Computed values

Task: estimate the MVS result for MnPdS2 (R-3m, No. 166).
Answer: density of states within about 0.2 eV of the Fermi level 0.442 states/eV per atom, mean Fermi velocity 3.790 10⁵ m/s, spin polarisation near the Fermi level 17.93 % and largest spin moment on one atom 3.153 μB

Task: estimate the LDA result for Al4CuIr3 (I4/mmm, No. 139) (I4/mmm order with 50% unlike pairs).
Answer: calculated band gap 0.00 eV

Task: estimate the TM result for CoMn2Ni (P-6m2, No. 187).
Answer: calculated band gap 0.00 eV

Q: What does HSE06 give for Ag3Cu5 (Cm, No. 8) (on the lattice of Ag3Al5)?
A: The density of states within about 0.2 eV of the Fermi level is 0.247 states/eV per atom.

Task: estimate the PET-OMAD-S (machine-learned potential) result for C4Si2TaW (P3m1, No. 156).
Answer: elastic constant C44 49.55 GPa, Poisson's ratio (Hill average) 0.331, longitudinal speed of sound in a polycrystal 6.337 km/s, transverse speed of sound in a polycrystal 3.183 km/s and elastic Debye temperature 466.7 K

Q: What does PBEsol give for YAlTa2O8 (P2)?
A: The hole mass (harmonic mean over directions) is 1.920 m_e and the median energy of the optical transitions is 8.257 eV.

Q: What does rVV10 give for C10H8As3O6Nb (C2, No. 5)?
A: The volume is 13.6 Å³ per atom.

Q: What does r2SCAN give for NbW2MoS8 (P3m1) (-1.2% uniaxial strain along [1-100])?
A: The density of states within about 0.4 eV of the Fermi level is 0.194 states/eV per atom.

Task: estimate the HSE06 result for LaP (Pm-3m).
Answer: volume 24.0 Å³ per atom
When LaP (Fm-3m) is measured, the volume is 27.18 Å³/atom (diffraction).

Task: estimate the HSE06 result for CdMg2O4Zn (P1, No. 1) (Cm order).
Answer: median energy of the optical transitions 10.55 eV

Q: What does GW (G0W0 from HSE06) give for Ag2PbS4Sn (I222, No. 23) (started as I222 (form 1))?
A: The calculated band gap is 1.15 eV.

Q: What does HSE06 give for MoPd3 (Pm-3m, No. 221)?
A: The density of states within about 0.4 eV of the Fermi level is 0.509 states/eV per atom and the largest spin moment on one atom is 2.206 μB.